DFT results

crystal, space group, case, theory, volume per atom [A^3/atom], experiment
MnTa3Se8, Imm2, -, r²SCAN+rVV10, 21.6, -
Co2Hf5O12, C2/m, -, DFT-PBE, 13.3, -
HfBa2O4, I4/mmm, -, DFT-HSE06, 16.7, -
Fe5Cu2S8, P-42m, -, DFT-r2SCAN, 19.1, -
Ar2AgVF6, Fm-3m, -, DFT-r2SCAN, 16.1, -
Fe4Na3S6, Cm, -, DFT-r2SCAN, 21.4, -
R-Nb2O5, C2/m, -, DFT-r2SCAN, 14.0, volume = 14.64 Å³/atom (diffraction)
PtLiGe, P4/nmm, -, DFT-r2SCAN, 17.4, -
CuLa2CsSe6, C2/c, -, DFT-r2SCAN, 30.4, -
MnSbSe2Br, Pnma, -, r²SCAN+rVV10, 25.1, volume = 25.57 Å³/atom (diffraction)
guyanaite (CrO2H), Pmn2_1, -, DFT-r2SCAN, 7.8, volume = 7.82 Å³/atom (diffraction)
Li3CoO2(O2)2, R-3m, -, r²SCAN+U, 8.4, -
BaRa2Br6, I4/mmm, -, r²SCAN+rVV10, 39.3, -
V2LiBr6, Fdd2, -, r²SCAN+U, 26.6, -
V2PbBaO6, I4mm, -, r²SCAN+U, 13.7, -
Th2RbSe6, Immm, -, DFT-r2SCAN, 30.1, -
Ba2LaBiO6, R-3, -, HSE06+D3, 16.4, -
XeO2F2, Fmm2, -, r²SCAN+D4, 16.1, -
gamma-Rh2SrAs2, -, -, DFT-r2SCAN, 19.9, -
CuIrDyGe2, P4/nmm, -, DFT-PBE, 17.9, -
Bi4Ca5Sr3, P4mm, -, DFT-r2SCAN, 35.4, -
FeEu2P2, P-3m1, -, r²SCAN+rVV10, 21.6, -
FeLaH7, R3m, -, DFT-r2SCAN, 7.7, -
elpasolite CoNaK2F6, -, no spin, r²SCAN+U, 13.3, -